First-principles data

## ordered PbS0.4Se0.6 [I4/mmm, tetragonal]
PET-MAD-S 1.6 (machine-learned potential) results
enthalpy of formation: -0.69 eV per atom

## GaInTe [P3m1, trigonal], -1% strain applied along the [0001] axis
HISS+SOC results
cell volume per atom: 28.1 Å³ per atom

## AlCa3O [Pm-3m, cubic]
GGA-PBEsol results
density of states N(E) averaged over approximately E_F ± 0.2 eV: 0.733 states/eV per atom

## TiNbS3Te [P3m1, trigonal]
optB88-vdW results
remark: doubtful: it includes the strain energy of another functional's geometry
enthalpy of formation: -1.19 eV per atom

## CuHfSi2 [P4/nmm, tetragonal], -2.4% biaxial strain parallel to (001)
r²SCAN+SOC results
density of states N(E) averaged over approximately E_F ± 0.2 eV: 0.325 states/eV per atom
strain energy E_s: 14.42 meV/atom
mean in-plane stress (negative in compression): -6.735 GPa

## SnCu2Au2Sb [I4mm, tetragonal]
MACE-MPA-0 (machine-learned potential) results
elastic stiffness c44: 22.57 GPa
Poisson's ratio (Voigt–Reuss–Hill average): 0.376
longitudinal wave speed c_L in a polycrystal: 3.116 km/s
polycrystalline shear wave velocity: 1.388 km/s
Debye temperature from elastic wave velocities: 174.6 K

## Cd2SrBa3S6 [Cm, monoclinic]
HSE results
computed VBM–CBM gap: 3.05 eV

## AgCeGe [P6_3mc, hexagonal]
PET-OMat-S (machine-learned potential) results
cell volume per atom: 23.1 Å³ per atom
experiment: volume 22.98 Å³/atom (diffraction)

## V2O5 [P-1, triclinic]
optB86b-vdW results
cell volume per atom: 12.9 Å³ per atom
experiment: V2O5 (Pmmn): volume 12.65 Å³/atom (diffraction)

## Zr3O [R-3c, rhombohedral]
GGA-PBEsol results
minimum optical phonon frequency ω_min at the Γ point (imaginary modes negative): 109.0 cm-1

## Pb3MgO4 [P-43m, cubic]
HSE results
remark: without LO-TO splitting
ω_max(Γ): 453 cm-1

## ZnMg3Si2O8 [Cm, monoclinic], +3% strain applied along the [001] axis
MACE-MPA-0 (machine-learned potential) results
cell volume per atom: 9.2 Å³ per atom